{"formula": "tetradymite-type Sb2SeTe2", "sg": "R-3m", "case": "-1% (0001) biaxial strain", "xc": "PBE+D3(BJ)", "theoretical bandgap energy [eV]": 0.0, "observed": "unstrained Sb2SeTe2 (R-3m): band gap 0.34 eV (296 K, optical transmission)"}
{"formula": "ScBiAl2O6", "sg": "I-42m", "xc": "LDA", "theoretical bandgap energy [eV]": 2.7}
{"formula": "ordered Mg0.5Zn0.5O", "sg": "R-3m", "case": "uniaxial strain ∥ [11-20]: +3%", "xc": "PBE0", "theoretical bandgap energy [eV]": 4.7, "observed": "Mg0.5Zn0.5O (alloy, P63mc): band gap 4.5 eV (film)"}
{"formula": "Cs2Nb2I3Br3", "sg": "Amm2", "case": "+1% biaxial strain in the (001) plane", "xc": "r2SCAN", "theoretical bandgap energy [eV]": 0.9}
{"formula": "MnFeCoNi", "sg": "P2/m", "case": "biaxially strained by -2.25% in the (001) plane, cell otherwise fixed", "xc": "PBE", "theoretical bandgap energy [eV]": 0.0}
{"formula": "InYN2", "sg": "R3m", "xc": "WC", "theoretical bandgap energy [eV]": 0.7}
{"formula": "fluorite calcium fluoride", "xc": "LDA", "theoretical bandgap energy [eV]": 7.4, "observed": "band gap 11.6 eV"}
{"formula": "In2BP2As", "sg": "Imm2", "xc": "GW (G0W0@PBEsol)", "theoretical bandgap energy [eV]": 0.8}
{"formula": "HfTa2C3", "sg": "Immm", "xc": "LDA", "theoretical bandgap energy [eV]": 0.0}
{"formula": "Al4PAs2Sb", "sg": "Cm", "xc": "rSCAN", "theoretical bandgap energy [eV]": 1.2}
{"formula": "ordered Ba0.5Sr0.5F2", "sg": "P4/mmm", "xc": "HSE06@PBE", "theoretical bandgap energy [eV]": 8.5}
{"formula": "ferroelectric orthorhombic zirconia", "xc": "PBE0@PBE", "theoretical bandgap energy [eV]": 6.6, "observed": "ZrO2 (phase not stated): band gap 5.8 eV (gate oxide)"}
{"formula": "CSi7", "sg": "I-42m", "xc": "GFN1-xTB (tight binding)", "theoretical bandgap energy [eV]": 0.6}
{"formula": "Hf2Zr2C3N", "sg": "R-3m", "case": "-0.5% (0001) biaxial strain", "xc": "PBEsol", "theoretical bandgap energy [eV]": 0.0}
{"formula": "CuInBr4", "sg": "C2/m", "case": "at p = 1 GPa", "xc": "PBE+D3", "theoretical bandgap energy [eV]": 0.2}
{"formula": "MnS", "sg": "P63/mmc", "xc": "r2SCAN+rVV10", "theoretical bandgap energy [eV]": 0.8}
{"formula": "ordered W0.5Mo0.5S2", "sg": "R3m", "case": "uniaxial strain ∥ [1-100]: -1.5%", "xc": "GFN1-xTB (tight binding)", "remark": "doubtful: it relaxed to a cell whose proportions differ from the given one's by over 8%", "theoretical bandgap energy [eV]": 1.1, "observed": "W0.5Mo0.5S2 (R3m): optical gap 1.87 eV (nanostructure, 1 layer, 295 K, reflectance contrast)"}
{"formula": "YGe2SbTe5", "sg": "P3m1", "xc": "PBE", "theoretical bandgap energy [eV]": 0.5}
{"formula": "Ga4Al2P3Sb3", "sg": "P-4m2", "case": "uniaxial strain ∥ [110]: -2.4%", "xc": "PBE", "theoretical bandgap energy [eV]": 0.2}
{"formula": "AlBN2", "sg": "P3m1", "case": "-0.8% biaxial strain in the (0001) plane", "xc": "HSE06@PBE", "theoretical bandgap energy [eV]": 5.4}
{"formula": "layered hexagonal AlN", "sg": "P63/mmc", "xc": "PBE", "theoretical bandgap energy [eV]": 3.3, "observed": "AlN (hexagonal): band gap 6.2 eV (300 K, direct)"}
{"formula": "Pd2Ni2SeSTe2", "sg": "P3m1", "xc": "revTPSS", "theoretical bandgap energy [eV]": 0.0}
{"formula": "cubic SrSnO3", "sg": "Pm-3m", "case": "at 5 GPa", "xc": "PBEsol", "theoretical bandgap energy [eV]": 1.7, "observed": "SrSnO3 (Pnma) at ambient pressure: optical gap 4.1 eV (roughly, an indirect gap, at an unstated temperature)"}
{"formula": "ordered Ge0.5Si2.5N4", "sg": "I-4", "case": "uniaxial ε_[110] = +1.5%, ε⊥ = 0", "xc": "LDA", "theoretical bandgap energy [eV]": 3.5}
{"formula": "Sr2PbZrO6", "sg": "Fm-3m", "xc": "WC", "theoretical bandgap energy [eV]": 2.3}
{"formula": "ordered Si0.5Sn0.5", "sg": "R3m", "case": "-1% (0001) biaxial strain", "xc": "PBE", "theoretical bandgap energy [eV]": 0.5}
{"formula": "ZrSiC2", "sg": "P63mc", "case": "-1% biaxial strain in the (0001) plane", "xc": "revPBE", "theoretical bandgap energy [eV]": 0.8}
{"formula": "Sc3AlGaN5", "sg": "Imm2", "case": "+0.75% (010) biaxial strain", "xc": "HSE06", "theoretical bandgap energy [eV]": 2.0}
{"formula": "rock-salt lithium chloride", "sg": "Fm-3m", "xc": "PBEsol+SOC", "theoretical bandgap energy [eV]": 6.3, "observed": "band gap 9.5 eV (rock-salt, approximate)"}
{"formula": "GeSiAs2O", "sg": "Cc", "case": "biaxially strained by -3.6% in the (100) plane, cell otherwise fixed", "xc": "LDA", "theoretical bandgap energy [eV]": 0.4}
{"formula": "cubic strontium zirconate", "xc": "HSE06@PBE", "theoretical bandgap energy [eV]": 5.2}
{"formula": "ordered Sn0.5Si0.5O2", "sg": "Cmmm", "xc": "GW (G0W0@LDA)", "theoretical bandgap energy [eV]": 4.3}